Calculated properties

formula & space group & system & theory & computed band gap [eV] & expt. \\
\hline
MoW2Nb3(11-20) surface & P3m1 & d_slab = 6.8 Å & LDA & 0.0 & - \\
rutile GeO2(1 0 0) surface & - & d_slab = 8.8 Å & RPBE & 2.5 & bulk GeO2 (rutile, P42/mnm): band gap = 4.6 eV (single crystal, spectroscopic ellipsometry) \\